Computed values

rhombohedral MgGaAsS (space group R3m) by DFT (r2SCAN) → atomic volume 22.9 Å3/atom
orthorhombic SbSe (space group Pbcm) by r2SCAN+rVV10 → atomic volume 28.8 Å3/atom
Cu2AgSnP7 (space group P21/m) by DFT (r2SCAN) → atomic volume 18.4 Å3/atom
cubic Lu-Cu compound LuCu (space group Pm-3m) by r2SCAN+rVV10 → atomic volume 18.7 Å3/atom
PdIn (space group P6/mmm) by r2SCAN+rVV10 → atomic volume 20.0 Å3/atom
IrO3 (space group P6322) by DFT (r2SCAN) → atomic volume 10.5 Å3/atom
tetragonal magnesium cadmium antimonide MgCd2Sb6 (space group I4122) by r2SCAN+rVV10 → atomic volume 31.2 Å3/atom
HfGe (space group Cmcm) by DFT (r2SCAN) → atomic volume 18.1 Å3/atom
rhombohedral trifluoroamine oxide (space group R3m) by r2SCAN+rVV10 → atomic volume 13.4 Å3/atom
trigonal aluminium orthovanadate (space group P3121) by r2SCAN+D4 → atomic volume 14.9 Å3/atom
pyrochlore-type scandium pyrosilicate by r2SCAN0 → atomic volume 8.9 Å3/atom; vs measured: Sc2Si2O7 (C2/m): volume 11.47 Å³/atom (diffraction)
orthorhombic Mg-Ga compound Mg2Ga (space group Pnma) by DFT (r2SCAN) → atomic volume 19.8 Å3/atom; vs measured: Mg2Ga (P-62c): volume 20.15 Å³/atom (diffraction)
HfZrWC3 (space group P3m1) by DFT-PBEsol → atomic volume 11.6 Å3/atom
tetragonal Cu2BeSiS4 (space group I-4) by hybrid DFT (HSE06) → atomic volume 16.8 Å3/atom
hexagonal zirconium niobium rhenium carbide Zr2NbReC4 (space group P63/mmc) by DFT (r2SCAN) → atomic volume 11.7 Å3/atom
NaCl-type yttrium monoantimonide by DFT (r2SCAN) → atomic volume 29.9 Å3/atom; vs measured: volume 29.28 Å³/atom (diffraction)